{"compound": "ilmenite-type MgGeO3", "space_group": "R-3", "system": "Si substituting for Mg, 1 in 8", "method": "DD-RSH-CAM", "calculated largest spacing between adjacent energy levels near the Fermi level [eV]": 4.291, "calculated energy gap between occupied and unoccupied states [eV]": 3.601, "expt.": "undoped MgGeO3 (Pbca): optical gap 5.68 eV (polycrystal, 295 K, diffuse reflectance)"}
{"compound": "NiAu₆Cu₅(001) slab", "space_group": "No. 71", "system": "17.9 Å film", "method": "DFT-LDA", "work function φ [eV]": 5.2}
{"compound": "SbAsS₃", "space_group": "No. 62", "system": "Pb on the Sb site, 1 in 8", "method": "DFT-LDA", "remark": "doubtful: it includes the strain energy of another functional's geometry", "substitution energy E_sub [eV]": 0.3}
{"compound": "Fe2PdNi2", "space_group": "P4/mbm", "system": "(100) surface, 6.7 Å film", "method": "TASK", "work function φ [eV]": 3.8}
{"compound": "InGa₃Al₂As₂Sb₄", "space_group": "No. 1", "method": "r2SCAN meta-GGA", "optical absorption threshold at 10 per micron [eV]": 1.815, "reflectance (589 nm) [%]": 41.22, "optical constant n at 589 nm": 4.365, "k at 589 nm": 0.958, "optical constant n at 193 nm": 0.942, "k at 193 nm": 2.454}
{"compound": "Cr₃Rh₅", "space_group": "No. 38", "method": "r2SCAN meta-GGA", "remark": "doubtful", "atomic volume [Å^3/atom]": 14}
{"compound": "YRuPdSi2", "space_group": "I-4m2", "system": "Zn substituting for Si, 1 in 10", "method": "r2SCAN meta-GGA", "substitution energy E_sub [eV]": 1.2}
{"compound": "CoPtNiSi₆", "space_group": "No. 156", "system": "neutral missing Ni atom, 36-atom cell", "method": "r2SCAN meta-GGA", "average outward displacement of the defect's nearest neighbors [angstrom]": -0.095, "largest displacement of a host atom [angstrom]": 0.249}
{"compound": "calcium zinc oxysulfide(112̄0) slab", "space_group": "No. 186", "system": "9.3 Å film", "method": "HSEsol", "electron affinity χ [eV]": 2.0}
{"compound": "TiNiSi-type TiPtGe(010) slab", "system": "7.7 Å film", "method": "r2SCAN+SOC", "density of states N(E) averaged over approximately E_F ± 0.2 eV [states/eV per atom]": 0.732}
{"compound": "Ta₄WC₅", "system": "(100) thin film, about 14 Å thick ({211} on the underlying cubic axes), with Hf for the outermost Ta", "method": "DFT (PBEsol)", "density of states N(E) averaged over approximately E_F ± 0.2 eV [states/eV per atom]": 0.368}
{"compound": "Ga6AlN7", "space_group": "I-4m2", "method": "AK13", "average electronic part of the relative permittivity": 5.042, "directionally averaged long-wavelength refractive index": 2.245}